DFT results

BaNiPdSi (R3m, rhombohedral)
functional: MACE-MPA-0 (machine-learned potential)
mean atomic volume: 21.9 Å³ per atom

BaCaPdO4 (P2/m)
functional: DFT (r2SCAN)
mean atomic volume: 16.6 Å³ per atom

AlLu2Pt (Amm2, orthorhombic)
functional: DFT-PBEsol
mean atomic volume: 21.5 Å³ per atom

Ca3NSb (Pm-3m, cubic)
functional: DFT-PBEsol
mean atomic volume: 22.1 Å³ per atom
experiment: volume 22.87 Å³/atom (diffraction)